Computed values

## CuNiTi2 (space group P2_1/m)
EAM (force field) results
Voigt–Reuss–Hill shear modulus: 36.54 GPa
modulus of elasticity (Hill average): 99.00 GPa
experimental value: CuNiTi2 (amorphous): Young's modulus 93 GPa (bulk metallic glass)

## ordered Ba2Mg0.5Cd0.5Sn (space group R-3m)
SevenNet-0 (machine-learned potential) results
Voigt–Reuss–Hill shear modulus: 6.83 GPa
modulus of elasticity (Hill average): 18.42 GPa
elastic constant C11: 32.71 GPa
elastic constant C12: 15.55 GPa
elastic constant C13: 12.19 GPa
elastic constant C33: 36.90 GPa

## NbSe5Ta (space group P1)
MACE-MPA-0+D3(BJ) (machine-learned potential) results
Voigt–Reuss–Hill shear modulus: 18.33 GPa
modulus of elasticity (Hill average): 47.75 GPa
VRH Poisson's ratio: 0.303
speed of sound (longitudinal, polycrystalline): 3.206 km/s
vt (polycrystal): 1.705 km/s
elastic Debye temperature θD: 193.6 K

## C8PbSi7 (space group P3m1)
PET-MAD-S 1.6 (machine-learned potential) results
Voigt–Reuss–Hill shear modulus: 144.9 GPa
modulus of elasticity (Hill average): 346.0 GPa
elastic constant C11: 403.8 GPa
elastic constant C12: 99.42 GPa
elastic constant C13: 59.38 GPa
elastic constant C33: 450.4 GPa

## ordered Cd0.8Zn0.2Se0.4Te0.6 (space group Imm2)
PET-OMAD-S (machine-learned potential) results
Voigt–Reuss–Hill shear modulus: 15.70 GPa
modulus of elasticity (Hill average): 42.22 GPa
VRH Poisson's ratio: 0.345
speed of sound (longitudinal, polycrystalline): 3.395 km/s
vt (polycrystal): 1.651 km/s
elastic Debye temperature θD: 176.9 K

## tin monocarbide (space group P6_3mc)
GGA-PBEsol results
Voigt–Reuss–Hill shear modulus: 88.71 GPa
modulus of elasticity (Hill average): 218.4 GPa
elastic constant C11: 264.6 GPa
elastic constant C12: 85.72 GPa
elastic constant C13: 55.54 GPa

## AgCuIn4 (space group I422)
MACE-MPA-0 (machine-learned potential) results
Voigt–Reuss–Hill shear modulus: 11.93 GPa
modulus of elasticity (Hill average): 33.33 GPa
elastic constant C11: 73.26 GPa
elastic constant C12: 46.88 GPa
elastic constant C13: 41.85 GPa
elastic constant C33: 75.36 GPa

## LuPt4Zr (space group F-43m)
PET-OMat-S (machine-learned potential) results
Voigt–Reuss–Hill shear modulus: 67.55 GPa
modulus of elasticity (Hill average): 180.6 GPa
elastic constant C11: 260.6 GPa
elastic constant C12: 146.6 GPa
elastic constant C44: 75.65 GPa

## Fe2Mn3Ni3 (space group Pmmm)
PET-OMat-S (machine-learned potential) results
Voigt–Reuss–Hill shear modulus: 83.24 GPa
modulus of elasticity (Hill average): 197.2 GPa

## Ge5SiN8 (space group I-4)
GGA-PBEsol results
Voigt–Reuss–Hill shear modulus: 107.5 GPa
modulus of elasticity (Hill average): 274.4 GPa
elastic constant C11: 283.4 GPa
elastic constant C12: 164.8 GPa
elastic constant C13: 164.1 GPa

## BiNaTe2 (space group Fdd2)
MACE-MPA-0 (machine-learned potential) results
Voigt–Reuss–Hill shear modulus: 11.60 GPa
modulus of elasticity (Hill average): 28.52 GPa
total-energy difference E − E_P4/mmm: -75.04 meV/atom
VRH Poisson's ratio: 0.229
speed of sound (longitudinal, polycrystalline): 2.367 km/s
vt (polycrystal): 1.403 km/s

## AuCu3-type lanthanum tristannide
PBE+D3 results
Voigt–Reuss–Hill shear modulus: 27.83 GPa
modulus of elasticity (Hill average): 71.92 GPa
elastic constant C11: 83.26 GPa
elastic constant C12: 44.90 GPa
elastic constant C44: 35.71 GPa
VRH Poisson's ratio: 0.292
experimental value: Young's modulus 64 GPa (nanoindentation), C11 70.5 GPa (295 K, inelastic neutron scattering), C12 42 GPa (295 K, inelastic neutron scattering), C44 33.5 GPa (295 K, inelastic neutron scattering)

## SSeSn (space group P3m1)
PBE+D3(BJ) results
Voigt–Reuss–Hill shear modulus: 20.07 GPa
modulus of elasticity (Hill average): 50.35 GPa
elastic constant C11: 112.2 GPa
elastic constant C12: 30.33 GPa
elastic constant C13: 13.91 GPa

## Ag2Cu2SeTe (space group P4mm)
PET-OMAD-S (machine-learned potential) results
Voigt–Reuss–Hill shear modulus: 6.81 GPa
modulus of elasticity (Hill average): 19.82 GPa
elastic constant C11: 107.1 GPa
elastic constant C12: 53.19 GPa
elastic constant C13: 60.47 GPa
elastic constant C33: 103.0 GPa

## MgSiO3 (space group Imm2), started as Imm2
GGA-PBEsol results
Voigt–Reuss–Hill shear modulus: 93.99 GPa
modulus of elasticity (Hill average): 245.3 GPa
VRH Poisson's ratio: 0.305
speed of sound (longitudinal, polycrystalline): 9.330 km/s
vt (polycrystal): 4.939 km/s
experimental value: MgSiO3 (Pbca): Poisson's ratio 0.215 (295 K, Voigt-Reuss-Hill average of measured elastic constants); MgSiO3 (Pnma): transverse speed of sound 6.49 km/s (polycrystal, Brillouin scattering); MgSiO3 (bridgmanite, Pnma): longitudinal speed of sound 10.94 km/s; MgSiO3 (perovskite, Pnma): shear modulus 184.2 GPa (298 K, Voigt-Reuss-Hill average); MgSiO3 (phase not stated): Young's modulus 90 GPa (ceramic)

## Al6MoNb (space group Cmmm)
MACE-MPA-0 (machine-learned potential) results
Voigt–Reuss–Hill shear modulus: 93.87 GPa
modulus of elasticity (Hill average): 233.6 GPa
VRH Poisson's ratio: 0.244
speed of sound (longitudinal, polycrystalline): 7.582 km/s
vt (polycrystal): 4.412 km/s
elastic Debye temperature θD: 589.6 K

## GeNiPtSi (space group Pm)
MACE-MPA-0 (machine-learned potential) results
Voigt–Reuss–Hill shear modulus: 59.45 GPa
modulus of elasticity (Hill average): 157.7 GPa

## open-framework Si (Si24) (space group Cmcm)
LDA results
Voigt–Reuss–Hill shear modulus: 47.27 GPa
modulus of elasticity (Hill average): 119.5 GPa
VRH Poisson's ratio: 0.263
empirically predicted hardness HV: 7.138 GPa
speed of sound (longitudinal, polycrystalline): 8.187 km/s
experimental value: Si (Fd-3m): shear modulus 66.7 GPa (298 K, Voigt-Reuss-Hill average), Young's modulus 169 GPa (along cantilever length), longitudinal speed of sound 9.05 km/s; Si (cubic, Fd-3m): Poisson's ratio 0.28; Si (diamond, Fd-3m): Knoop hardness 1150 kgf/mm², or 11.28 GPa (300 K)

## HfTi4V2N7 (space group R3m)
SevenNet-l3i5 (machine-learned potential) results
Voigt–Reuss–Hill shear modulus: 110.6 GPa
modulus of elasticity (Hill average): 297.4 GPa
elastic constant C11: 458.2 GPa
elastic constant C12: 256.3 GPa
elastic constant C13: 249.5 GPa
elastic constant C33: 445.8 GPa

## CoMnPr (space group Ima2)
MACE-MPA-0 (machine-learned potential) results
remark: doubtful: it relaxed to a cell whose proportions differ from the given one's by over 8%
Voigt–Reuss–Hill shear modulus: 20.75 GPa
modulus of elasticity (Hill average): 57.02 GPa
VRH Poisson's ratio: 0.374
speed of sound (longitudinal, polycrystalline): 3.603 km/s
vt (polycrystal): 1.615 km/s
elastic Debye temperature θD: 208.0 K

## Co3Cu3Sn2 (space group Pmm2)
MACE-MPA-0 (machine-learned potential) results
Voigt–Reuss–Hill shear modulus: 47.09 GPa
modulus of elasticity (Hill average): 126.5 GPa
VRH Poisson's ratio: 0.343
speed of sound (longitudinal, polycrystalline): 4.601 km/s
vt (polycrystal): 2.250 km/s
elastic Debye temperature θD: 316.0 K

## AlCdCoRu (space group P4mm)
MACE-MPA-0 (machine-learned potential) results
Voigt–Reuss–Hill shear modulus: 55.21 GPa
modulus of elasticity (Hill average): 144.0 GPa
elastic constant C11: 159.0 GPa
elastic constant C12: 83.22 GPa
elastic constant C13: 115.3 GPa
elastic constant C33: 177.8 GPa

## wurtzite boron monophosphide
GFN1-xTB (tight binding) results
Voigt–Reuss–Hill shear modulus: 137.0 GPa
modulus of elasticity (Hill average): 321.0 GPa
elastic constant C11: 360.8 GPa
elastic constant C12: 76.51 GPa
elastic constant C13: 43.31 GPa
experimental value: BP (F-43m): shear modulus 136 GPa, Young's modulus 324 GPa

## AlNbO8Sr4 (space group C2/m)
PET-MAD-S 1.6 (machine-learned potential) results
Voigt–Reuss–Hill shear modulus: 77.84 GPa
modulus of elasticity (Hill average): 194.3 GPa